First-principles data

orthorhombic Ga2 N1 Sb1 (Pmc2<sub>1</sub>) (at 2 GPa) was studied in MACE-MPA-0 (machine-learned potential) (remark: doubtful: it relaxed to a cell whose proportions differ from the given one's by over 8%), where its lowest zone-centre optic mode frequency (negative when imaginary) equals 44.09 cm-1.
orthorhombic O8 Pb1 Si1 Sn2 (Imm2) was studied in HSE06 (remark: doubtful: it includes the strain energy of another functional's geometry), where its enthalpy of formation equals -1.6 eV atom⁻¹.
Within MS-PBEl, hexagonal Ag3 In1 (P6<sub>3</sub>/mmc) (remark: doubtful: it includes the strain energy of another functional's geometry) is found to have an enthalpy of formation of -0.1 eV atom⁻¹.
Within r2SCAN, cubic Mg1 Ni1 Ru1 Zr1 (F-43m) is found to have a bulk resistivity at room temperature of 17 μΩ·cm.
Within r2SCAN, luzonite-type In<sub>0.25</sub>Ga<sub>0.75</sub>As is found to have a lowest zone-centre optic mode frequency (negative when imaginary) of 62.55 cm-1, an orientation-averaged phonon thermal conductivity at room temperature of 24.18 W/mK and an isotopically pure lattice thermal conductivity κ<sub>pure</sub> at room temperature, averaged over x, y and z of 24.42 W/mK.
trigonal ordered Mg<sub>1.5</sub>Zn<sub>0.5</sub>GeO<sub>4</sub> (P-3m1) was studied in r2SCAN, where its atomic volume equals 11 Å³/atom.
orthorhombic Ag2 Li1 Pd3 Sc6 (Immm) was studied in r²SCAN+D3(BJ)-ATM, where its electronic DOS in a window of about ±0.4 eV centered on the Fermi energy equals 0.709 states/eV per atom and its excess enthalpy over a mechanical mixture of Fm-3m Sc<sub>2</sub>PdAg and Fm-3m Sc<sub>2</sub>PdLi equals -2.019 meV atom⁻¹.
Within vdW-DF3-opt2, VMo3 (Immm) is found to have an atomic volume of 15 Å³/atom.
cubic Al1 Cu1 Ni1 Zr1 (F-43m) (+0.75% biaxial strain in the (001) plane) was studied in LDA, where its electronic DOS in a window of about ±0.2 eV centered on the Fermi energy equals 0.456 states/eV per atom and its average electron speed at the Fermi level equals 3.760 10⁵ m/s.
Within HSE06, cubic perovskite LiTaO<sub>3</sub> is found to have a theoretical energy band gap of 3.8 eV. In experiments on LiTaO3 (near-stoichiometric ferroelectric LiTaO3, R3c), the optical gap is 4.7 eV (UV-visible-NIR absorption).
Within r2SCAN, tetragonal Ag1 Ca2 Ga1 Se4 (I-42m) is found to have an atomic volume of 30 Å³/atom.
Within optB86b-vdW, rhombohedral Hf1 Pt2 S6 (R-3) is found to have an atomic volume of 20 Å³/atom.